Calculated properties

1. ZnCo2O4 (space group Fd-3m), on the r2SCAN+U structure: G0W0@HSE06 calculated least direct gap 4.07 eV; vs experiment: ZnCo2O4 (Fd-3m): band gap 1.3 eV (film, x-ray photoemission and absorption with optical spectroscopy)
2. Sr2ZnWO6 (space group I4/m): GW (G0W0@r²SCAN) calculated least direct gap 5.07 eV, quasiparticle weight at valence top 0.76, quasiparticle weight at conduction bottom 0.80, calculated band gap with spin-orbit coupling 5.03 eV, calculated least direct gap with spin-orbit coupling 5.04 eV
3. trigonal PtSe2 (space group P-3m1, trigonal), geometry optimized with r2SCAN: G0W0@PBE calculated least direct gap 1.09 eV
4. bowieite (Rh2S3), geometry optimized with r2SCAN: G0W0@HSE06 calculated least direct gap 1.03 eV; vs experiment: band gap 0.8 eV (300 K, thermal activation)
5. BiMgF6 (space group R-3): DFT-HSE06 calculated least direct gap 1.58 eV, calculated band gap with spin-orbit coupling 1.33 eV
6. monoclinic La2SiO5 (space group C2/c, monoclinic): GW (G0W0@r²SCAN) calculated least direct gap 6.91 eV, calculated band gap with spin-orbit coupling 6.91 eV, calculated least direct gap with spin-orbit coupling 6.91 eV; vs experiment: La2SiO5 (P21/c): optical gap 4.94 eV (undoped, indirect Tauc plot, diffuse reflectance)
7. Y5Re2O12 (space group C2/m): DFT-HSE06 calculated least direct gap 0.78 eV
8. cubic Ba8BiP4 (space group F-43m, cubic): r²SCAN+rVV10 calculated least direct gap 0.70 eV, calculated band gap with spin-orbit coupling 0.48 eV